When Na4AlVO6 (sodium aluminum vanadium oxide) (F222, orthorhombic) is calculated with DFT-PBE, the volume is 11 Å³ per atom.
When MgZnO2 (magnesium zinc oxide) (P-4m2, tetragonal) ((001) biaxial strain, ε = +2.4%) is calculated with GLLB-SC, the hole mass (harmonic mean over directions) is 1.074 m_e.
We ran DFT (LDA) on Al2NP (P3m1, trigonal) and found that its volume is 15 Å³ per atom.
We ran DFT-PBE on TaNbC2 (R-3m) (+3% biaxial strain in the (0001) plane, other dimensions held) and found that its lowest optical phonon at the zone centre (negative if imaginary) is 71.02 cm⁻¹.
We ran DFT-r2SCAN on zinc indium selenide (I-4, tetragonal) and found that its energy relative to the Aem2 structure is -10.76 meV/atom.
When CNi3Zn (Pm-3m, cubic) (+3% (001) biaxial strain, out-of-plane dimension fixed) is calculated with DFT-PBEsol, the density of states within about 0.2 eV of the Fermi level is 0.835 states/eV per atom, the energy relative to the unstrained cell is 27.56 meV/atom and the mean in-plane stress, positive in tension is 13.18 GPa.
We ran PBE+D3(BJ) on Ag4ClI3 (P3m1) (+1% uniaxial strain along [11-20]) and found that its hole mass (harmonic mean over directions) is 0.649 m_e, its energy relative to the unstrained cell is 0.116 meV/atom and its uniaxial stress, positive in tension is 0.147 GPa.
We ran PET-OMAD-S (machine-learned potential) on KCd4P3 (R-3m) (+3% biaxial strain in the (0001) plane) and found that its volume is 25 Å³ per atom. In experiments on unstrained KCd4P3 (R-3m), the volume is 24.20 Å³/atom (200 K, diffraction).
We ran DFT (LDA) on arsenic triiodide (R-3, rhombohedral) (uniaxial [1-100] strain of +2%, laterally clamped) and found that its mean electron effective mass is 0.74 electron masses.
When NaLiAg2Te2 (sodium lithium silver telluride) (P-3m1, trigonal) is calculated with DFT (LDA), the theoretical band gap is 0.4 eV.
We ran DFT-r2SCAN on Ti2TaNbAl12 (Pmmm) and found that its lattice constant a is 3.824 Å, its lattice constant b is 7.647 Å, its lattice constant c is 8.565 Å, its density is 4.598 g/cm³, its mean distance to the nearest neighbour is 2.703 Å and its shortest distance from Al to its first shell of neighbours is 2.700 Å.
We ran PET-MAD-S 1.6 (machine-learned potential) on ZrAlB4 (zirconium aluminum boride) (Pmmm, orthorhombic) ((001) biaxial strain, ε = +2%) and found that its energy relative to the unstrained cell is 9.005 meV/atom and its mean in-plane stress, positive in tension is 7.377 GPa.
When BaAl2ZrO6 (R32) (at 3 GPa) is calculated with HSE06@PBE, the theoretical band gap is 5.0 eV.
We ran DFT-PBE on a sheet of CrAsS4 (remark: not the ground state) and found that its electron affinity is 5.3 eV.
We ran DFT (LDA) on zinc-blende gallium arsenide (under +1.5% shear between [110] and [001]) (remark: without LO-TO splitting) and found that its highest zone-center phonon frequency is 275 cm⁻¹. As measured, unstrained GaAs (F-43m) has a highest zone-centre phonon of 269 cm⁻¹ (far-infrared ellipsometry).
We ran DFT-PBEsol on Sc2InN3 (scandium indium nitride) (Immm, orthorhombic) ((001) biaxial strain, ε = +1.2%) and found that its energy relative to the unstrained cell is 4.229 meV/atom and its mean in-plane stress, positive in tension is 4.997 GPa.